Calculated properties

compound	symmetry	case	method	remark	result	observed
Cs1 Rh1 Te2	R-3m	-	HSE06 hybrid DFT	-	lowest optical phonon at the zone centre (negative if imaginary) 50.67 cm⁻¹	-
Nb1 S4 Sc1	P2/c	-	OFR2	-	volume 19.8 Å³ per atom	-
Ca1 Cu2 P4	I4/mmm	-	SevenNet-0 (machine-learned potential)	-	lowest optical phonon at the zone centre (negative if imaginary) -33.54 cm⁻¹	-
Ag2 Al2 Se3 Te1	C2	-3% (001) biaxial strain	DFT (PBEsol)	-	energy relative to the unstrained cell 9.848 meV/atom; mean in-plane stress, positive in tension -2.042 GPa	-
Ba2 Ni1 Si3	Pmm2	-	WC	-	volume 24.0 Å³ per atom	-
Cu1 Sr2	Fm-3m	-	HSE06 hybrid DFT	-	theoretical band gap 0.00 eV	-
Ag2B2Se3S	P1	-	r2SCAN meta-GGA	-	mean electron mass 0.65 electron masses	-
Al1 C4 Hf1 Zr2	Pmmm	-	PET-OMAD-S (machine-learned potential)	-	shear modulus (Hill average) 118.2 GPa; Young's modulus (Hill average) 298.7 GPa; Poisson's ratio (Hill average) 0.264; longitudinal speed of sound in a polycrystal 6.994 km/s; transverse speed of sound in a polycrystal 3.963 km/s; elastic Debye temperature 572.7 K	-
As2 Ba1 Li2 Sr1	P-3m1	-	DFT (PBEsol)	-	lowest optical phonon at the zone centre (negative if imaginary) 71.77 cm⁻¹	-
Li4SO3H4	Pm	-	HSE06 hybrid DFT	-	density 1.613 g/cm³; mean distance to the nearest neighbour 1.375 Å; lattice constant a 4.681 Å; lattice constant b 5.261 Å; lattice constant c 4.708 Å; β of the conventional cell 96.60 °	-
HfZr2TiN2	Amm2	-	r2SCAN meta-GGA	-	lattice constant a 3.223 Å; lattice constant b 7.674 Å; lattice constant c 7.270 Å; density 8.069 g/cm³; mean distance to the nearest neighbour 2.181 Å	-
Hg2 Pb2 Se3 Te1	Fmm2	-	SCAN	doubtful: the gap is so narrow that the bands may be inverted	mean electron mass 0.21 electron masses	-
Ba1 O3 Y2	C2/m	-	optPBE-vdW	-	volume 16.2 Å³ per atom	-
Al3 Ga5 Sb8	P3m1	-	DFT-LDA	-	volume 28.0 Å³ per atom	-
Rb2ZrBr6	Fm-3m	-	DFT (PBEsol)	-	energy of formation -1.78 eV per atom	-
Sr2 Zn3	Immm	-	MACE-MPA-0 (machine-learned potential)	-	shear modulus (Hill average) 14.59 GPa; Young's modulus (Hill average) 37.27 GPa; Poisson's ratio (Hill average) 0.277; longitudinal speed of sound in a polycrystal 3.219 km/s; transverse speed of sound in a polycrystal 1.787 km/s; elastic Debye temperature 197.5 K	-
Cd5 In2 S8	I-4m2	-	r2SCAN0	-	theoretical band gap 3.06 eV	-
Ag1 In1 Mg1 Pt1	F-43m	-	SG4	-	energy of formation -0.44 eV per atom	-
Al1 F5 Mn1	Immm	+2.4% (100) biaxial strain	r2SCAN+rVV10	-	volume 12.5 Å³ per atom	unstrained Al1 F5 Mn1 (Cmcm): volume 12.03 Å³/atom (diffraction)
O4 Sc2 Zn1	R3m	-	DFT (PBEsol)	without LO-TO splitting	top optical phonon 660 cm⁻¹	-
cesium magnesium tribromide	P6_3/mmc	lattice parameters set to CsMgCl3 values	r2SCAN meta-GGA	-	theoretical band gap 5.31 eV	-
Ca1 In1 Pb1 Sc1	F-43m	-	MS2	-	energy of formation -0.40 eV per atom	-
Au2 Be1 Se4 Si1	I-42m	-	optPBE-vdW	-	volume 23.1 Å³ per atom	-
Na8 O3 Se1	Pm-3m	-	DFT (PBEsol)	-	mean electron mass 0.28 electron masses	-
Zr4Cu	I4/mmm	on the lattice of Zr4Ag	DFT-LDA	-	theoretical band gap 0.00 eV	-
Nb6RhAu	Pm-3	-	r2SCAN meta-GGA	-	longitudinal speed of sound in a polycrystal 5.581 km/s; transverse speed of sound in a polycrystal 2.894 km/s; elastic Debye temperature 372.4 K	-
Ba1 Ge1 S2	Pm	-	HSEsol	-	theoretical band gap 1.56 eV	-
BaYSe2F	P4/mmm	-2% biaxial strain in the (001) plane	DFT (PBEsol)	-	lowest optical phonon at the zone centre (negative if imaginary) 37.39 cm⁻¹; mean electronic relative permittivity 5.928; long-wavelength refractive index (mean over directions) 2.435; birefringence (extraordinary less ordinary index) -0.403	-
sphalerite (zinc(II) sulfide)	-	applied [110]–[001] shear of +1.5%	r2SCAN meta-GGA	-	energy relative to the unstrained cell 0.657 meV/atom; shear stress 0.729 GPa	-
Mg3 Pb1 S1 Se3	Pmm2	-	DFT (PBEsol)	-	static permittivity 9.5	-
Cd1 S2 Se1 Zn2	I-4m2	at 3 GPa	DFT (PBEsol)	-	lowest optical phonon at the zone centre (negative if imaginary) 55.77 cm⁻¹; mean lattice thermal conductivity at 300 K 10.79 W/(m K); lattice thermal conductivity across the c axis at 300 K 11.90 W/(m K); mean lattice thermal conductivity at 300 K with a single isotope of each element 11.19 W/(m K)	-
Ba2Zn2SiGe	P-6m2	-	DFT (PBEsol)	-	lowest optical phonon at the zone centre (negative if imaginary) 65.36 cm⁻¹	-